Simulation summary

Compound	Symmetry	Method	Result	expt.
CuSnP	C2/m, No. 12	r2SCAN+rVV10	density 5.75 g/cc; energy relative to competing phases 100 meV per atom; cohesive energy of the solid 3.71 eV/atom; total DOS at the Fermi energy 0.08 per eV per atom	-
Li4CoFeS4	P-42m, No. 111	DFT (r2SCAN)	highest magnetic moment on any atom 3.25 μB; spontaneous magnetization 0.00 T; energy change from FM to the most stable non-FM ordering -56 meV per magnetic atom	-
(10-10)-oriented DyPtAu surface	P-62m, No. 189	DFT (r2SCAN)	vacuum work function 3.29 eV	-
Fe5Sn	Cmmm	DFT (r2SCAN)	highest magnetic moment on any atom 2.90 μB; spontaneous magnetization 1.93 T; absolute value of the spin polarization at E_F 52 %; energy change from FM to the most stable non-FM ordering 105 meV per magnetic atom	-
V3MnFe2C	Fd-3m	DFT-PBEsol	modulus of rigidity (G) 136 GPa; Young's modulus of elasticity 350 GPa	-
fluorite-type SrCl2	Fm-3m	DFT (r2SCAN)	mean atomic volume 28.5 Å³/atom	volume 28.23 Å³/atom (diffraction)
(20-1)-oriented indium(II) selenide surface	C2/m, No. 12	r2SCAN+rVV10	E_vac − E_VBM 5.79 eV	-
In2Ge2S3	R3m, No. 160	r2SCAN+rVV10	net magnetization 0.00 μ_B/atom	-